DFT results

According to PBEsol, the (110) surface of AlSb in F-43m (10.9 Å film) has a surface energy per unit area of 0.64 J/m2. According to LDA, the (100) surface of TaV in Cmmm (8.0 Å film) has a calculated VBM–CBM gap of 0.00 eV. At the LDA level, Y_Zr in ordered Hf0.5Zr0.5O2 in Pc (sublattice concentration 1/4) shows a calculated largest gap near EF of 3.758 eV and a calculated energy gap between occupied and unoccupied states of 0.000 eV. At the PET-OMat-S (machine-learned potential) level, Co2Sb in P4/nmm shows a second-order elastic constant C44 of 35.86 GPa. According to r2SCAN+D4, V_Te^0 in wurtzite magnesium telluride (calculated in a cell of 36 atoms) has a calculated largest gap near EF of 1.832 eV and a calculated energy gap between occupied and unoccupied states of 1.832 eV. As measured, undoped MgTe (β, wurtzite, P63mc) has a band gap of 3.49 eV (direct). At the PBE level, titanium monosilicide (TiSi) in Cmmm shows a density of states within about 0.2 eV of the Fermi energy of 0.566 states/eV per atom. According to PBEsol, a 4H-metallic silver(0001) slab in P63/mmc (16.3-Å-thick slab) has a mean NN distance of 2.859 Å, an extent of the slab's atomic coordinates along the surface normal of 13.98 Å and a shortest interatomic distance of 2.857 Å. According to SevenNet-l3i5 (machine-learned potential), a MgMnMo2N4(11-20) slab in P-3m1 (5.7-Å-thick slab) has a surface energy per unit area of 1.87 J/m2. According to r2SCAN+rVV10, HfTaPtSe6 in Cm (remark: doubtful) has a density of states within about 0.2 eV of the Fermi energy of 0.399 states/eV per atom. At the PET-OMAD-S (machine-learned potential) level, a B2NP(11-20) slab in R3m (4.4-Å-thick slab) shows a surface energy per unit area of 1.14 J/m2. According to PBEsol, S_Te^0 (site 1 of 3) in a sheet of BiSb3S3Te3 (20-site supercell, all Δμ = 0 relative to the elemental phases) has an E_f of -0.18 eV. At the PBEsol level, As_Sn (next to 1 Si and 3 Sn) in SnSi2 in C2/m (x_As = 12.5%) shows a density of states within about 0.4 eV of the Fermi energy of 0.210 states/eV per atom. At the LDA level, a sheet of CdCl2 in R-3m (3 layers) shows a calculated VBM–CBM gap of 3.34 eV. As measured, bulk CdCl2 (R-3m) has a band gap of 6.4 eV (single crystal, near-normal-incidence reflectance). At the PBE level, an IrAuIn4(11-20) slab in R-3m (4.6-Å-thick slab) shows a mean NN distance of 2.733 Å, an extent of the slab's atomic coordinates along the surface normal of 2.537 Å and a shortest interatomic distance of 2.676 Å. According to PBE+D3(BJ), InGa2Al3P6 in P31m (remark: doubtful: it includes the strain energy of another functional's geometry) has a ΔHf of -0.44 eV/atom. According to HSE06@PBE, a chalcopyrite-type LiPN2(110) slab (6.4-Å-thick slab) has an electron affinity of 2.43 eV. According to PBEsol, a PtNiGe2(010) slab in Pmc21 (17.9-Å-thick slab) has a work function φ of 4.80 eV. According to PBEsol+D3(BJ), a wurtzite aluminium nitride(10-10) slab in P63mc (10.8-Å-thick slab) has an electron affinity of 3.06 eV. Measurements on AlN (P63mc) find an electron affinity of 1.9 eV. According to mBJ, Sb_Pb in Au2Pb in Fd-3m (sublattice concentration 1/8) has a calculated energy gap between occupied and unoccupied states of 0.000 eV. According to PBEsol, Heusler MnNi2Ge in Fm-3m has an atomic volume of 11.7 A^3/atom. At the PBE level, PdNiGeSi in Pmc21 shows an atomic volume of 14.4 A^3/atom. According to PET-MAD-S 1.6 (machine-learned potential), Ga2Al3P3As2 in Imm2 (remark: without LO-TO splitting) has a maximum zone-center phonon frequency (no LO-TO splitting) of 427 1/cm. At the PBEsol level, PdNiSi2 in Pmc21 shows an atomic volume of 13.2 A^3/atom. At the r2SCAN level, CrSi2 in P6422 (remark: doubtful: it includes the strain energy of another functional's geometry) shows a ΔHf of -0.23 eV/atom. As measured, CrSi2 (P6422) has a formation enthalpy of -23.1 kcal/mol (298 K).